compound  space group  system  method  remark  result  measured
titanium(IV) telluride  -  2D sheet  PBE+rVV10L  -  electron affinity 5.17 eV  -
K₅CuSb₂  No. 166  +2.4% biaxial strain in the (0001) plane, other dimensions held  PBEsol0  -  theoretical band gap 1.94 eV  -
B1 silver monochloride  -  -  DFT (PBEsol)  -  volume 20.0 Å³/atom  volume = 21.33 Å³/atom (diffraction)
BaPbHf₂O₆  No. 123  -2% biaxial strain in the (001) plane  PBE0@PBE  -  theoretical band gap 5.55 eV  -
H₁₂CuSnN₂O₆  No. 2  +3% biaxial strain in the (100) plane  rev-vdW-DF2  -  largest spin moment on one atom 0.571 μB; energy relative to the unstrained cell 2.645 meV/atom; mean in-plane stress, positive in tension 2.172 GPa  -
hexagonal-diamond Ge  P63/mmc  -2.25% uniaxial strain along [11-20]  DFT (PBEsol)  -  lattice constant a 3.992 Å; lattice constant c 6.597 Å; density 5.377 g/cm³; mean distance to the nearest neighbour 2.432 Å; shortest distance from Ge to its first shell of neighbours 2.432 Å; longest distance from Ge to its first shell of neighbours 2.461 Å  Ge (P63/mmc): a = 3.986, c = 6.577 Å (nanostructure, synchrotron X-ray diffraction); unstrained Ge (diamond, Fd-3m): density = 5.32 g/cm³ (298 K)
KBiTe2  R-3m  -  r2SCAN meta-GGA  -  volume 37.2 Å³/atom  -
Sb₂Se₂Te  No. 166  -  PBE+D3  without LO-TO splitting  highest zone-center phonon 188 cm-1  -
NbTi₃Si₂Ge₂  No. 47  at 7.5 GPa  DFT (PBEsol)  -  longest distance from Ti to its first shell of neighbours 2.900 Å; change in volume -4.886 %  -
Al₃PAsSb  No. 156  -  MS2  doubtful: it includes the strain energy of another functional's geometry  formation energy -0.47 eV/atom  -
cobalt monoaluminide  No. 166  -  DFT-LDA  -  density of states within about 0.2 eV of the Fermi level 0.918 states/eV per atom; mean Fermi velocity 2.563 10⁵ m/s; spin polarisation near the Fermi level -39.33 %; largest spin moment on one atom 1.249 μB  -
H₂HgSnO₄  No. 26  -  SCAN  -  electron effective mass 0.24 m_e  -